Simulation summary

formula	space group	case	method	remark	result	measured
FeIr₃Pd₃Pt	Pmm2, orthorhombic	-	vdW-DF-cx	-	DOS within ~0.2 eV of EF 1.151 states/eV per atom; spin polarisation near the Fermi level -0.98 %; maximum site-projected spin moment 2.929 μB	-
ordered Cd₀.₄Zn₀.₆Se	I-4m2, tetragonal	+2.4% equibiaxial strain in (001)	r2SCAN+D3(BJ)	-	orientationally averaged effective hole mass (harmonic average) 0.329 m0; strain energy 5.243 meV/atom; avg. in-plane stress (+ = tension) 1.386 GPa	-
HfZr3O8	C222	on the lattice of HfTi3O8	r²SCAN	-	orientationally averaged effective hole mass (harmonic average) 0.951 m0	-
AgCuP₂Rb₄	C2/m, monoclinic	ordered, space group C2/m, 33% unlike pairs	vdW-DF2	doubtful: it includes the strain energy of another functional's geometry	total energy with respect to the C2/m configuration with 100% unlike-atom pairs 1.348 meV/atom	-
Te₅Tl₂	C2/m, monoclinic	-	r²SCAN	-	avg. 1NN shell distance (Te site) 2.959 Å	-
AlRe₈Ti₃	P3m1, trigonal	with the lattice vectors of Ti₃Mn₈Al	r²SCAN	-	DOS within ~0.4 eV of EF 0.623 states/eV per atom	-
FeLa₂MgO₆	C2/m, monoclinic	under 6 GPa	GGA-PBEsol	-	a-axis length 9.274 Å; cell length b 5.337 Å; length of lattice vector c 5.428 Å; mass per unit volume 6.893 g/cc; avg. NN distance rNN 1.974 Å	-
ordered TiSe₀.₇₅S₀.₂₅	C2, monoclinic	-	r²SCAN	-	mass per unit volume 5.785 g/cc; avg. NN distance rNN 2.545 Å; a-axis length 4.744 Å; cell length b 11.75 Å; length of lattice vector c 4.743 Å; conventional unit-cell parameter β 90.12 degrees	-
La₂LiO₆Ru	P2₁/c, monoclinic	-1.2% equibiaxial strain in (001)	SevenNet-l3i5 (machine-learned potential)	-	strain energy 1.673 meV/atom; avg. in-plane stress (+ = tension) -1.759 GPa	-
As₃SbSe₆	P2₁/m, monoclinic	[100] axis strained uniaxially by -1.6%	rev-vdW-DF2	-	orientationally averaged effective hole mass (harmonic average) 0.476 m0; strain energy 0.733 meV/atom; uniaxial tensile stress (negative in compression) -0.559 GPa	-
Au₁₂CuZn₃	Im-3m, cubic	-1.2% equibiaxial strain in (001)	r²SCAN	-	mass per unit volume 16.50 g/cc; avg. NN distance rNN 2.823 Å; shortest center-to-vertex distance in the Cu coordination polyhedron 2.824 Å; longest Cu–X distance (X = first-shell neighbor) 2.864 Å; relative change in the (001) interplanar spacing 2.039 %	-
β-WB	Cmcm	+0.8% uniaxial strain along [010]	r²SCAN	-	atomic volume 10 Å³/atom	unstrained WB (I41/amd): volume 10.27 Å³/atom (diffraction)
CaK2I4	C2/m	-	HSEsol	-	computed direct gap Eg,dir 4.620 eV; orientationally averaged effective hole mass (harmonic average) 0.886 m0	-
Al₃FeNi₂	P4/mmm, tetragonal	-	r²SCAN	-	ΔEf -0.5 eV per atom	-
BGeLiS₄	I-4, tetragonal	-	GGA-PBEsol	-	θD^el 356.8 K	-
HgMn3Se3Te	P3m1	spins ferromagnetic	r²SCAN	-	computed bandgap energy 0.5 eV	-
In₄S₄Sn	Pa-3, cubic	with the lattice vectors of In₄SnSe₄	HSE	-	avg. NN distance rNN 2.562 Å; average S-site bond length (3 nearest neighbors) 2.545 Å	-
BiNa₂O₄Sb	C2, monoclinic	-	GGA-PBEsol	-	lowest optical phonon frequency at Γ (imaginary shown as negative) 70.61 cm-1	-
MnRh2In	P4/mmm	+2% biaxial strain in the (001) plane	rMS-RPBEl	-	total magnetic moment per atom 1.1 Bohr magnetons per atom	-
ordered Zr₀.₂₅Ti₀.₇₅Si₀.₇₅Ge₀.₂₅	Pm, monoclinic	-	HSEsol	-	DOS within ~0.2 eV of EF 0.249 states/eV per atom	-
A-Gd₂O₃	-	-	HSE06+BSE	doubtful: the k-points may have missed a band edge, or a crossing of bands	energy of the lowest optically active exciton 5.280 eV	-
ZrAgGa	P-62m	-	PET-MAD-S 1.6 (machine-learned potential)	-	ΔEf -0.3 eV per atom	-
Co₂FeNi₄Pd	P-4m2, tetragonal	-	EAM (force field)	-	C44 98.47 GPa; VRH Poisson's ratio 0.329; polycrystalline P-wave velocity 5.127 km/s; isotropic aggregate VS 2.589 km/s; θD^el 381.5 K	-
Al₃Fe₃Si	R-3m, rhombohedral	-	r²SCAN	-	ΔEf -0.1 eV per atom	-
ordered Hf₀.₅Ti₁.₅Sn	P3m1, trigonal	-	PET-MAD-S 1.6 (machine-learned potential)	-	bulk modulus B 115 GPa	-
LaO₇Si₂Y	C2/m, monoclinic	ordered, space group C2, 67% unlike pairs	WC	-	orientationally averaged effective hole mass (harmonic average) 2.453 m0	-
BaNb₂O₉Sb₂	I4/mmm, tetragonal	-	r2SCAN+D3(BJ)	-	electron effective mass m* 0.44 m0	-
p-chloranil (C₆Cl₄O₂)	-	+3% equibiaxial strain in (001)	HSE06+D3	-	a-axis length 8.958 Å; cell length b 6.013 Å; length of lattice vector c 8.532 Å; mass per unit volume 1.861 g/cc; avg. NN distance rNN 1.413 Å; shortest center-to-vertex distance in the Cl coordination polyhedron 1.684 Å	C6Cl4O2 (P21/c): a = 8.575, b = 5.69, c = 8.7 Å (single crystal, 100 K, single-crystal X-ray diffraction, on the paper's own axes)
Re2S2SeTe	-	sheet	PET-OMAD-S (machine-learned potential)	-	ΔEf -0.3 eV per atom	-
CoHfSi	R-3m, rhombohedral	-	SevenNet-l3i5 (machine-learned potential)	-	atomic volume 16 Å³/atom	-
STeV	P2/m, monoclinic	spin polarization neglected	rVV10	-	DOS within ~0.4 eV of EF 0.737 states/eV per atom; total energy referenced to the ferromagnetically initialised calculation 22.04 meV per V atom	-
AgCd₃Sc₈	C2/m, monoclinic	shear strain of +1.12% between the [010] and [100] directions	mBEEF	-	DOS within ~0.4 eV of EF 1.299 states/eV per atom	-